DFT results

In the lab, Li5Sn2 (R-3m) shows a volume of 18.37 Å³/atom (diffraction). Li5Sn2 (R-3m) was studied in PBE, where its average volume per atom equals 18.1 Å³/atom.
Neutral Hg on the S site (5-fold site) in Ba2CuHgS4 (P4/mmm, #123) (vs. pure elements, 32 atoms/cell) was studied in PBEsol, where its formation energy E_f equals 1.76 eV.
Within PBE, the (100) surface plane of RuIrCo (Imm2, #44) (5.4 Å thick) is found to have a workfunction of 4.74 eV.
KInTe2 (I4/mcm) was studied in PBE+D3(BJ), where its Γ-point frequency of the computational cell's topmost phonon branch equals 184.9 cm-1.
Within r²SCAN, ordered Sn0.2Ge0.1Si0.7 (Cm, #8) (remark: doubtful: it includes the strain energy of another functional's geometry) is found to have a formation energy from the elements of 0.09 eV atom⁻¹.
Neutral Sc on the As site in B1 scandium arsenide (32 atoms per supercell) was studied in LDA, where its DOS within ~0.4 eV of EF equals 0.342 states/eV per atom.
Within PBEsol, Ga3AsP2 (Cmc21) is found to have a formation energy from the elements of -0.36 eV atom⁻¹.
Experimentally, Hg6Si2O7 (C2/m) has a = 11.725, b = 7.698, c = 5.967 Å (Guinier X-ray powder diffraction, on the paper's own axes). edgarbaileyite (Hg6Si2O7) was studied in PBEsol, where its unit cell dimension a equals 11.84 angstrom, its b lattice parameter equals 7.597 angstrom and its cell parameter along the c axis equals 6.025 angstrom.
Within PBE+SOC, the (11-20) surface of AlIr (R-3m) (7.0 Å film) (remark: doubtful) is found to have a DOS within ~0.2 eV of EF of 0.683 states/eV per atom.
Within HSE06@PBE, the (001) surface of cotunnite-type SrH2 (Pnma) (18.0 Å film) is found to have a VBM depth below vacuum of 5.02 eV.
The (11-20) surface plane of In2Ga2AlP5 (R3m, #160) (7.9 Å thick) was studied in PBEsol, where its calculated energy band gap equals 1.23 eV.
A P dopant on a Se site (13-fold site) in La4Se3O4 (Amm2, #38) (site fraction 1/9) was studied in PW91 (remark: doubtful), where its net spin magnetisation per cell equals 0.333 μB and its maximum site-projected spin moment equals 0.128 μB.